Computed values

compound	symmetry	system	theory	remark	result	observed
Sc2Cu2Al	Immm	-	r²SCAN	-	mean density of states in a window of roughly ±0.2 eV centred on EF 0.808 states/eV per atom; Voigt–Reuss–Hill shear modulus 32.62 GPa; VRH-averaged elastic modulus E 88.09 GPa; ν_VRH 0.350; isotropic aggregate VP 5.469 km s⁻¹; vt (polycrystal) 2.626 km s⁻¹	-
Gd2S2Te	I4/mmm	-	PET-OMat-S (machine-learned potential)	-	second-order elastic constant C11 66.33 GPa; second-order elastic constant C12 38.79 GPa; second-order elastic constant C13 17.06 GPa; second-order elastic constant C33 77.20 GPa; second-order elastic constant C44 -19.64 GPa	-
TaPd7	Fm-3m	-	EAM (force field)	-	atomic volume 15.2 Å³/atom	-
TiPdS2	P-6m2	-	PBEsol+SOC	-	mean density of states in a window of roughly ±0.2 eV centred on EF 0.858 states/eV per atom	-
chalcopyrite MgSiAs2	-	-	mBEEF	-	atomic volume 23.3 Å³/atom	-
AgBiSe2	R3m	-	MN15	-	computed Eg 3.31 eV	AgBiSe2 (P-3m1): band gap 0.6 eV (at an unstated temperature)
KGe6	Cmcm	-	r²SCAN	-	mass per unit volume 4.870 g cm⁻³; average nearest-neighbor distance 2.627 Å; a 4.123 Å; unit cell dimension b 11.87 Å; unit-cell edge length c 13.24 Å; average K-site bond length (14 nearest neighbors) 3.518 Å	-
ordered In0.625Ga0.375As	C2/m	with the lattice vectors of In5Ga3Sb8	HISS	-	mean density of states in a window of roughly ±0.4 eV centred on EF 0.307 states/eV per atom	-
VMoB2	P-1	-	r²SCAN	-	mass per unit volume 7.207 g cm⁻³; average nearest-neighbor distance 2.038 Å	-
CoPdNi4	C2/m	-1.5% uniaxial strain along [100]	EAM (force field)	-	atomic volume 11.6 Å³/atom	-
C8H20Cl4Se2Sn	P21/c	-	PET-OMAD-S+D3(BJ) (machine-learned potential)	-	atomic volume 11.1 Å³/atom	volume 11.92 Å³/atom (120 K, diffraction)
AgMnSe2	R3m	-	HSE06	-	computed Eg 0.00 eV	-
NiAgB2F8	P-3m1	-	r²SCAN	-	magnetic moment 0.11 μ_B/atom	-
SnS3	P4/nmm	-	LDA	-	compression modulus 65 GPa	-
Lu2SnO	P4/nmm	-	SevenNet-0 (machine-learned potential)	without LO-TO splitting	highest phonon wavenumber at q = 0 (without LO–TO splitting) 351 cm-1	-
C7H9N	Fdd2	-	HSE06+D3(BJ)	doubtful: it includes the strain energy of another functional's geometry	ΔHf -0.10 eV/atom	-